Calculated properties

compound & symmetry & case & functional & remark & highest-frequency Γ mode without LO–TO splitting [cm⁻¹] & experiment \\
\hline
wurtzite InSb & - & +0.75% uniaxial strain along [1-100] & LDA & without LO-TO splitting & 186 & unstrained InSb (F-43m): highest zone-centre phonon = 184.8 cm⁻¹ \\
PtS & P42/mmc & -1.5% biaxial strain in the (100) plane & rev-vdW-DF2 & without LO-TO splitting & 489 & - \\
ordered Sc0.25Ga0.5Al0.25N & No. 6 & - & PBE & without LO-TO splitting & 713 & - \\
ordered CdSe0.5Te0.5 & No. 156 & - & PBE & without LO-TO splitting & 163 & - \\